Computed values

With GGA-PBEsol, we obtain for Pb₃HfTi₂O₉ [P4/mmm, tetragonal] (at 1.5 GPa) a volume of 12.6 Å3/atom.

Calculations on In₂AlN₃ [P3m1, trigonal] with GGA-PBEsol yield a volume of 13.7 Å3/atom.

Calculations on LaFeSi3 [I4mm] (-4.5% uniaxial strain along [110]) with MACE-MPA-0 (machine-learned potential) yield a volume of 16.7 Å3/atom.

Calculations on AuCu3Sn4 [P-3m1] with PET-MAD-S 1.6 (machine-learned potential) yield a volume of 19.7 Å3/atom.

Calculations on In3Ga4SbAs6 [Cm] with GFN1-xTB (tight binding) yield a volume of 25.1 Å3/atom.

Calculations on Hf₂TiPd₄P₄ [Pm, monoclinic] with GGA-PBEsol yield a volume of 15.7 Å3/atom.

With GGA-PBEsol, we obtain for FeCu₂Al₄ [I4/mmm, tetragonal] a volume of 13.7 Å3/atom.

With PET-MAD-S 1.6 (machine-learned potential), we obtain for Lu₃O₄At [P4/mmm, tetragonal] a volume of 17.3 Å3/atom.

Calculations on ordered HgSe₀.₅Te₀.₅ [P4̄m2, tetragonal] (P-4m2 order with 33% unlike pairs) with Stillinger-Weber (force field) yield a volume of 30.8 Å3/atom.

Calculations on ordered MgSe₀.₅S₀.₅ [P4̄m2, tetragonal] (-3% uniaxial strain along [100]) with GGA-PBEsol yield a volume of 24.0 Å3/atom.

With PET-OMat-S (machine-learned potential), we obtain for ordered Ti₀.₈Zr₀.₂Fe [P4/mmm, tetragonal] (at 6 GPa) a volume of 13.0 Å3/atom.

Calculations on PdAuAl₂ [P3̄m1, trigonal] with TM yield a volume of 17.2 Å3/atom.

With rev-vdW-DF2, we obtain for CdI2-type VTe₂ (+3% biaxial strain in the (0001) plane) a volume of 25.4 Å3/atom. In experiments on unstrained VTe2 (C2/m), the volume is 24.47 Å³/atom (diffraction).

With PET-OMat-S (machine-learned potential), we obtain for CrMnSb2O8 [Cmmm] a volume of 11.5 Å3/atom.

With r²SCAN, we obtain for Ag₄ScGaB₂S₈ [C2, monoclinic] a volume of 19.4 Å3/atom.

With GGA-PBEsol, we obtain for ScTi₂Mn₃ [P4/mmm, tetragonal] a volume of 13.8 Å3/atom.